Calculated properties

Within DD-r²SCANH with spin-orbit coupling, Cu₃KSe₂ (space group P3̄m1, trigonal) is found to have a calculated electronic band gap of 2.43 eV.
FeKSe₂ (space group C2/c, monoclinic) was studied in DFT-r2SCAN, where its calculated electronic band gap equals 1.09 eV.
Al₂Ga₃Ba₃Si (space group P6̄m2, hexagonal) was studied in DFT-r2SCAN, where its calculated electronic band gap equals 0.00 eV.
WHfIn₂O₈ (space group P2, monoclinic) was studied in r²SCANh, where its calculated electronic band gap equals 4.11 eV.
Within DFT-PBEsol, ScCoH6 (space group F-43m) is found to have a calculated electronic band gap of 1.74 eV.
Hg3Te2Cl2 (space group I213) was studied in DFT-HSE06, where its calculated electronic band gap equals 2.82 eV. In the lab, it shows a band gap of 2.63 eV (295 K, absorption edge).
Y₇Ca₆Sb₃O₂₄ (space group P1̄, triclinic) was studied in DFT-HSE06, where its calculated electronic band gap equals 5.17 eV.
Within DFT-r2SCAN, GdCuS2 (space group P21/c) is found to have a calculated electronic band gap of 1.50 eV.
Within DFT-HSE06, Na₂RbP (space group Fm3̄m, cubic) is found to have a calculated electronic band gap of 1.60 eV.
ZrMgLa₂O₆ (space group C2/m, monoclinic) was studied in DFT-r2SCAN, where its calculated electronic band gap equals 4.75 eV.
Al₂PbS₄ (space group Cccm, orthorhombic) was studied in HSE06 with spin-orbit coupling, where its calculated electronic band gap equals 2.89 eV.
BaLi₂F₄ (space group P2, monoclinic) was studied in DFT-HSE06, where its calculated electronic band gap equals 9.02 eV.
PdHg₂Rb₂Cl₈ (space group C2/m, monoclinic) was studied in HSEsol, where its calculated electronic band gap equals 3.43 eV.
Within DFT-r2SCAN, MoWCaO₇ (space group P1, triclinic) is found to have a calculated electronic band gap of 2.26 eV.
ordered PdSe₁.₅S₀.₅ (space group P3̄m1, trigonal) was studied in DFT-HSE06, where its calculated electronic band gap equals 0.00 eV.
Within r²SCAN+rVV10, magnesium telluride (MgTe) (space group P4₂/mnm, tetragonal) is found to have a calculated electronic band gap of 3.06 eV. Experimentally, MgTe (zincblende, F-43m) has a band gap of 3.4 eV (direct, low temperature).
Within DFT-HSE06, CuBi₂O₂I₃ (space group C222₁, orthorhombic) is found to have a calculated electronic band gap of 0.29 eV.
chalcopyrite copper aluminum ditelluride was studied in DFT-HSE06, where its calculated electronic band gap equals 2.20 eV. When CuAlTe2 (I-42d) is measured, the band gap is 2.06 eV (chalcopyrite, 300 K).
Within DFT-HSE06, LiKO (space group Cmce, orthorhombic) is found to have a calculated electronic band gap of 4.12 eV.
OsInGa2 (space group P42nm) was studied in DFT-HSE06, where its calculated electronic band gap equals 1.04 eV.
Al₅Ni₂Lu (space group Immm, orthorhombic) was studied in DFT-PBE, where its calculated electronic band gap equals 0.00 eV.
Within DFT-HSE06, YBi2O4Cl (space group P4/mmm) is found to have a calculated electronic band gap of 2.37 eV. As measured, it has a band gap of 2.5 eV (powder, diffuse reflectance).
Within DD-r²SCANH with spin-orbit coupling, Be3Hf2O7 (space group P-421m) is found to have a calculated electronic band gap of 6.67 eV.
zinc hexafluorogermanate (ZnGeF₆) (space group Fdd2, orthorhombic) was studied in DFT-HSE06, where its calculated electronic band gap equals 7.68 eV.
BiCuW2O8 (space group P-1) was studied in DD-r²SCANH with spin-orbit coupling, where its calculated electronic band gap equals 2.21 eV. When it is measured, the smallest direct gap is 1.95 eV (triclinic, powder, UV-vis absorption).
Lu₂Ba₂O₅ (space group Pbam, orthorhombic) was studied in DD-r²SCANH with spin-orbit coupling, where its calculated electronic band gap equals 5.30 eV.
Within DFT-HSE06, Ba₃BO₃P (space group R3m, rhombohedral) is found to have a calculated electronic band gap of 2.37 eV.
CdBiO₂I (space group P4/mmm, tetragonal) was studied in DFT-HSE06, where its calculated electronic band gap equals 1.70 eV. When CdBiO2I (alloy, I4/mmm) is measured, the band gap is 2.52 eV (nanostructure, optical absorption edge).
BeZnS₂ (space group I4̄2d, tetragonal) was studied in DFT-HSE06, where its calculated electronic band gap equals 4.15 eV.
Within DFT-HSE06, irarsite (IrAsS) (space group P2₁3, cubic) is found to have a calculated electronic band gap of 2.43 eV.
CsKHfO3 (space group Cmcm) was studied in DFT-HSE06, where its calculated electronic band gap equals 5.11 eV.
Within DFT-HSE06, Lu₃H₂O₃F (space group Imm2, orthorhombic) is found to have a calculated electronic band gap of 5.27 eV.